Computed values

When Ca4CSeI2 (C2/m) is calculated with DFT-PBE, the elastic Debye temperature is 263.1 K.
When silver metagermanate (Ag2GeO3) (Cmc21) is calculated with MACE-MPA-0 (machine-learned potential), the shear modulus (Hill average) is 19.81 GPa, the Young's modulus (Hill average) is 53.54 GPa, the Poisson's ratio (Hill average) is 0.351, the longitudinal speed of sound in a polycrystal is 3.736 km/s, the transverse speed of sound in a polycrystal is 1.789 km/s and the elastic Debye temperature is 242.7 K.
We ran DFT-PBE on Mn3SO6 (R3) and found that its largest spin moment on one atom is 4.463 μB.
When LiCu2Zn (P4/mmm) is calculated with DFT (LDA), the density of states within about 0.2 eV of the Fermi level is 0.273 states/eV per atom and the mean Fermi velocity is 10.28 10⁵ m/s.
We ran DFT-r2SCAN on Sr2AlTaO6 (P4/mmm) (-0.75% biaxial strain in the (110) plane) and found that its lattice constant a is 3.926 Å, its lattice constant c is 7.754 Å, its density is 6.658 g/cm³, its mean distance to the nearest neighbour is 2.075 Å, its shortest distance from Ta to its first shell of neighbours is 1.953 Å and its longest distance from Ta to its first shell of neighbours is 1.963 Å.
We ran DFT-PBEsol on Cu2AlGaO4 (Imm2) (-1% equibiaxial strain in (001)) and found that its mean electron effective mass is 0.58 electron masses.
When ZrWNi (Imma) (FM spin arrangement) is calculated with DFT-PBE, the computed band gap is 0.00 eV.
When InAlO3 (R3c) (+1.5% equibiaxial strain in (0001)) is calculated with DFT-PBEsol, the volume is 10.4 Å³ per atom.
When a 2D form of BiSbSe2Te is calculated with WC, the electron affinity is 4.91 eV.
We ran HSE06@PBE on magnesium telluride (MgTe) (P63/mmc) (pressure: 6 GPa) and found that its computed smallest direct gap is 1.360 eV. Experiment gives MgTe (F-43m) at ambient pressure a band gap of 3.5 eV (quoted in the Experimental column of Table 1).
We ran DFT-PBEsol on Li12Mn4SO11 (Amm2) (remark: not the ground state) and found that its longest distance from S to its first shell of neighbours is 2.210 Å.
When indium phosphide (InP) (R-3m) is calculated with PBE0, the computed smallest direct gap is 2.019 eV. Experiment gives InP (sphalerite, F-43m) a band gap of 1.35 eV (at Γ).
When Pt2Al3 (P-3m1) (pressure: 5 GPa) is calculated with WC, the density of states within about 0.2 eV of the Fermi level is 0.171 states/eV per atom.
When ilmenite-type MnGeO3 (R-3) (at 20 GPa) is calculated with DFT-PBEsol, the mean electron effective mass is 0.36 electron masses.
When SiC (P3m1) is calculated with rSCAN, the density of states within about 0.2 eV of the Fermi level is 0.252 states/eV per atom.
When InScSi2O7 (C2) is calculated with DFT-PBE, the lowest optical phonon at the zone centre (negative if imaginary) is 118.2 cm⁻¹.
When aluminum phosphate (AlPO4) (I-4) is calculated with AM05 (remark: without LO-TO splitting), the highest zone-center phonon frequency is 1056 cm⁻¹.
We ran DFT-PBE on WAg (Pmma) and found that its formation energy is 0.67 eV per atom.
We ran vdW-DF on PbF2 (Fm-3m) (-2.4% biaxial strain in the (001) plane) and found that its volume is 18.3 Å³ per atom. As measured, unstrained PbF2 (Fm-3m) has a volume of 18.02 Å³/atom (diffraction).
When hafnium oxide (HfO2) (Pbcn) is calculated with PBE0, the computed band gap is 7.13 eV. Measurements on HfO2 (amorphous) find a band gap of 5.7 eV (electron energy loss spectroscopy).
We ran PBE+U on Li3V3NbO8 (C2/m) and found that its net magnetic moment is 0.17 μB per atom.
We ran DFT-PBE on CaGa2Sb2 (R-3m) and found that its density of states within about 0.2 eV of the Fermi level is 0.071 states/eV per atom.
We ran DFT-PBE on Mg2PtPd (Fm-3m) (-1% uniaxial strain along [111]) and found that its density of states within about 0.2 eV of the Fermi level is 0.371 states/eV per atom, its mean Fermi velocity is 7.644 10⁵ m/s, its energy relative to the unstrained cell is 0.946 meV/atom and its uniaxial stress, positive in tension is -1.831 GPa.
When Al4PSbAs2 (I-4) (+2.4% equibiaxial strain in (110)) is calculated with DFT-r2SCAN, the lattice constant a is 5.784 Å, the lattice constant c is 11.76 Å, the density is 3.467 g/cm³, the mean distance to the nearest neighbour is 2.471 Å, the shortest distance from Sb to its first shell of neighbours is 2.635 Å and the longest distance from Sb to its first shell of neighbours is 2.662 Å.